FeCo2Zn intermetallic (#225) | vdW-DF2 | magnetic moment: 1.23 μB per atom
BiCuO2 (bismuth copper oxide) (#166) | r2SCAN | theoretical smallest direct gap: 1.538 eV
SrLi2Cu intermetallic (#63) | r2SCAN | bulk modulus: 22 GPa
Cd1 Cu2 Ge1 Se2 Te2 (#5), -1.6% biaxial strain in the (010) plane | GAM | theoretical band gap: 0.00 eV
Mg2 N4 Si1 Sn1 (#121), -0.5% uniaxial strain along [001] | PBEsol | theoretical smallest direct gap: 1.839 eV
AgAlSnSe4 (I-4) | SCAN+rVV10 | electron effective mass: 0.19 electron masses
Ba1 Fe2 O14 P4 (#15) | HSE06 (remark: not the ground state) | theoretical band gap: 3.80 eV
36H-SiC (#156), -0.5% biaxial strain in the (0001) plane | PBEsol | lattice constant a: 3.064 Å | lattice constant c: 90.74 Å | density: 3.250 g/cm³ | mean distance to the nearest neighbour: 1.878 Å | shortest distance from Si to its first shell of neighbours: 1.877 Å | longest distance from Si to its first shell of neighbours: 1.892 Å; vs expt.: unstrained SiC (P3m1): a = 3.078, c = 90.65 Å (diffraction); unstrained SiC (phase not stated): density 3160 kg/m³ (293 K, high purity)
Ag1 Cu1 Ga2 Se1 Te3 (#7) | PBEsol | formation energy: -0.24 eV per atom
Ni5In2Bi (I4/mmm) | PET-OMat-S (machine-learned potential) | bulk modulus: 123 GPa
Cd1 S2 Te3 Zn4 (#8) | Stillinger-Weber (force field) (remark: without LO-TO splitting) | highest zone-center phonon: 426 cm⁻¹
TiRuAl2 intermetallic (#216), +1.5% biaxial strain in the (111) plane | r2SCAN | hole mass (harmonic mean over directions): 0.585 m_e | energy relative to the unstrained cell: 7.048 meV/atom | mean in-plane stress, positive in tension: 5.395 GPa
Ni4Sn (R-3m), on the lattice of Cu4Sn | LDA | density of states within about 0.2 eV of the Fermi level: 1.629 states/eV per atom | spin polarisation near the Fermi level: -64.33 % | largest spin moment on one atom: 0.667 μB
C1 F1 I3 (#62) | PET-MAD-S 1.6+D3(BJ) (machine-learned potential) | bulk modulus: 10 GPa
Al1 B6 Sb7 (#146) | HSE06 | density: 5.802 g/cm³ | mean distance to the nearest neighbour: 2.291 Å | lattice constant a: 10.03 Å | lattice constant c: 9.306 Å | mean distance from the Sb site to its first shell of neighbours: 2.283 Å
Fe3AlGe2 (iron aluminum germanide) (#191) | LDA | theoretical band gap: 0.00 eV
LaScSi (lanthanum scandium silicide) (#139) | PET-OMat-S (machine-learned potential) | formation energy: -0.62 eV per atom
Mo4Nb (I4/m) | PET-OMat-S (machine-learned potential) | formation energy: -0.06 eV per atom
UCo3 intermetallic (#166), +1.5% biaxial strain in the (0001) plane | PBEsol | strain normal to the (0001) plane: -1.097 %
Ta3WB3 (R3m) | r2SCAN | formation energy: -0.45 eV per atom
AuCl3 (P21/c) | PBEsol+D3(BJ) | theoretical smallest direct gap: 1.211 eV
Al4 As1 Bi6 In3 (#160) | PET-OMAD-S (machine-learned potential) | elastic constant C44: 18.44 GPa | Poisson's ratio (Hill average): 0.293 | longitudinal speed of sound in a polycrystal: 3.291 km/s | transverse speed of sound in a polycrystal: 1.782 km/s | elastic Debye temperature: 184.5 K
TiMoTaC3 (titanium molybdenum tantalum carbide) (#15) | WC (remark: doubtful: it includes the strain energy of another functional's geometry) | formation energy: -0.58 eV per atom
LiLaSe2 (lithium lanthanum selenide) (#166) | PBEsol | elastic Debye temperature: 229.4 K
KNbO3 (Pm-3m), at 16 GPa | PBEsol (remark: doubtful) | hole mass (harmonic mean over directions): 1.361 m_e
Al2 O1 Si1 (#122) | HSE06 | theoretical band gap: 0.00 eV
zinc-blende NbN (F-43m), at 1.5 GPa | vdW-DF2 | volume: 14.2 Å³ per atom; vs expt.: NbN (Fm-3m) at ambient pressure: volume 10.50 Å³/atom (diffraction)
Cr2GaC MAX phase | PBEsol | elastic constant C33: 370.5 GPa | elastic constant C44: 146.1 GPa | Poisson's ratio (Hill average): 0.235 | longitudinal speed of sound in a polycrystal: 7.250 km/s | transverse speed of sound in a polycrystal: 4.267 km/s | elastic Debye temperature: 638.0 K
F2 Ga1 H4 La1 (#139) | B3PW91 | theoretical smallest direct gap: 4.212 eV
Cd3 Se4 Te1 Zn2 (#160) | r2SCAN+rVV10 (remark: doubtful: the gap is so narrow that the bands may be inverted) | hole mass (harmonic mean over directions): 0.250 m_e
YFeIrSi2 (yttrium iron iridium silicide) (#119), +2% biaxial strain in the (001) plane, other dimensions held | r2SCAN | mean distance to the nearest neighbour: 2.516 Å | shortest distance from Y to its first shell of neighbours: 3.163 Å | longest distance from Y to its first shell of neighbours: 3.173 Å
TaTiNb16 intermetallic (#12) | PBEsol | theoretical band gap: 0.00 eV